- Mg$_{3}$Fe$_{3}$(PO$_{4}$)$_{4}$ [P1, triclinic]: r²SCAN+U magnetization 0.14 T
- RbGaUBr$_{6}$ [P-31c, trigonal]: r²SCAN+U magnetization 0.063 T
- Co3FeS8 [R-3]: DFT-r2SCAN magnetization 0.21 T, spin polarisation P(E$_{F}$) 100 %
- Ba$_{3}$Sr$_{3}$PuO$_{8}$ [R-3m, rhombohedral]: DFT-r2SCAN magnetization 0.16 T
- Ba$_{6}$Cu$_{2}$Zn [Immm, orthorhombic]: DFT-r2SCAN magnetization 0.002 T, spin polarisation P(E$_{F}$) -27 %
- Ti2CrRh [P4/mmm]: DFT-r2SCAN magnetization 0.18 T, spin polarisation P(E$_{F}$) -60 %
- Cs2InW3O12 [R-3m]: DFT-r2SCAN magnetization 0.041 T, spin polarisation P(E$_{F}$) -99 %
- Hf$_{2}$V$_{3}$Fe [R-3m, rhombohedral]: DFT-r2SCAN magnetization 0.085 T, spin polarisation P(E$_{F}$) -55 %
- Ti$_{12}$IrIn$_{3}$ [P4/mmm, tetragonal]: DFT-r2SCAN magnetization 0.58 T, spin polarisation P(E$_{F}$) 30 %
- K$_{2}$MoCl$_{2}$F$_{4}$ [C2/m, monoclinic]: r²SCAN+U magnetization 0.10 T
- GdNi [Cmcm, orthorhombic]: DFT-r2SCAN magnetization 2.13 T, spin polarisation P(E$_{F}$) 12 %; vs experimental value: net moment 3.6 μB/atom
- NpPu$_{2}$As$_{2}$N$_{2}$ [C2/m, monoclinic]: DFT-r2SCAN magnetization 0.93 T, spin polarisation P(E$_{F}$) 100 %
- Ag$_{2}$GaCrF$_{8}$ [Cmmm, orthorhombic]: r²SCAN+U magnetization 0.21 T
- C$_{34}$H$_{32}$CoN$_{6}$O$_{6}$ [P-1, triclinic]: r²SCAN+rVV10 magnetization 0.048 T
- Ba$_{2}$EuNpO$_{6}$ [P2$_{1}$/c, monoclinic]: DFT-r2SCAN magnetization 0.55 T, spin polarisation P(E$_{F}$) 100 %
- Rb$_{3}$CdCr$_{2}$Cl$_{9}$ [P-3m1, trigonal]: r²SCAN+U+rVV10 magnetization 0.24 T, spin polarisation P(E$_{F}$) 100 %
- RbMnICl$_{6}$ [Cm, monoclinic]: r²SCAN+U+rVV10 magnetization 0.13 T
- Cs$_{2}$BaNpF$_{8}$ [I-4m2, tetragonal]: DFT-r2SCAN magnetization 0.14 T
- SrPuGe [P4/nmm, tetragonal]: DFT-r2SCAN magnetization 0.79 T, spin polarisation P(E$_{F}$) 100 %
- Fe6GeSi [P4/mmm]: DFT-r2SCAN magnetization 1.88 T, spin polarisation P(E$_{F}$) 7 %
- Cr$_{2}$FeNi [Pmmm, orthorhombic]: DFT-r2SCAN magnetization 0.85 T, spin polarisation P(E$_{F}$) -57 %
- SrLaNiTaO6 [Cm]: r²SCAN+U magnetization 0.037 T
- W2MoMnB4 [Pmm2]: DFT-r2SCAN magnetization 0.39 T, spin polarisation P(E$_{F}$) -11 %
- ScCoIr$_{2}$B [P4/mmm, tetragonal]: DFT-r2SCAN magnetization 0.26 T, spin polarisation P(E$_{F}$) -12 %